Sn$_2$GeO$_6$ (P2$_1$/c); HSE06; cell volume per atom: 11.1 Å^3/atom
CaTa$_2$O$_5$(OH)$_2$ (Amm2); r2SCAN+rVV10; cell volume per atom: 12.2 Å^3/atom
Cu3PS4 (P-43m); r2SCAN; cell volume per atom: 17.2 Å^3/atom [measured: Cu3PS4 (Pmn21): volume = 17.52 Å³/atom (diffraction)]
Ti$_7$Tl$_2$B$_{12}$ (P$\bar{6}$m2); r2SCAN; cell volume per atom: 10.3 Å^3/atom
KB$_3$CN$_2$ (Amm2); r2SCAN; cell volume per atom: 13.0 Å^3/atom
AgIn5Hf2(BO3)8 (P63/m); r2SCAN; cell volume per atom: 10.8 Å^3/atom
Ba3Bi2Se6 (C2/m); r2SCAN+rVV10; cell volume per atom: 32.8 Å^3/atom
Bi$_3$SbS$_6$ (Cm); r2SCAN+rVV10; cell volume per atom: 26.5 Å^3/atom
AgAlPo$_2$ (I$\bar{4}$2d); r2SCAN+rVV10; cell volume per atom: 33.4 Å^3/atom
GdBi$_3$O$_6$ (C2/c); r2SCAN; cell volume per atom: 18.1 Å^3/atom
BaSrSi$_2$N$_4$ (Pbcm); r2SCAN+rVV10; cell volume per atom: 14.3 Å^3/atom
Sr$_{16}$AlHf$_7$O$_{32}$ (Pm); PBE0; cell volume per atom: 14.9 Å^3/atom
BaPbAl4O2(BO3)4 (R-3); r2SCAN; cell volume per atom: 14.5 Å^3/atom
BaSrBiScO$_6$ (I$\bar{4}$); r2SCAN; cell volume per atom: 14.3 Å^3/atom
BeAl$_2$SiN$_4$ (Pc); r2SCAN; cell volume per atom: 9.3 Å^3/atom
LuHfTaNbC4 (P2/m); r2SCAN; cell volume per atom: 12.1 Å^3/atom